Simulation summary

According to PBE, an ultrathin sheet of C (uniaxial strain of -2% in the sheet plane, transverse to the shortest primitive vector) (remark: without LO-TO splitting) has a highest optical phonon frequency at Γ of 1621 1/cm.
At the PET-OMat-S (machine-learned potential) level, intermetallic ErRePt4 [F-43m] shows a lowest Γ-point phonon frequency excluding acoustic modes (imaginary reported as negative) of -57.21 1/cm.
At the PBE level, Ti3V2CN4 [R3m] (at 3 gigapascals) shows a density of states N(E) averaged over approximately E_F ± 0.2 eV of 0.483 states/eV per atom.
According to PBE, Ga2S2Se [P-3m1] (at 1 gigapascals) has a density of states N(E) averaged over approximately E_F ± 0.2 eV of 0.444 states/eV per atom.
At the PBEsol level, magnesium zinc oxide (Mg3Zn5O8) [P3m1] (P3m1 ordered phase, 25% dissimilar pairs) shows an average volume per atom of 12 Å3/atom.
At the LDA level, Mg2Pd [P6222] shows a density of states N(E) averaged over approximately E_F ± 0.4 eV of 0.360 states/eV per atom.
At the PBE0 level, magnesium titanium oxide (MgTiO3) [R3m] shows a calculated minimum direct band gap of 5.456 eV. In experiments on MgTiO3 (geikielite, R-3), the band gap is 3.7 eV.
At the MEAM (force field) level, 4H-SiC [P63mc] (started as P63mc) shows an average volume per atom of 10 Å3/atom. When SiC (24-layer polytype, R3m) is measured, the volume is 10.37 Å³/atom (diffraction).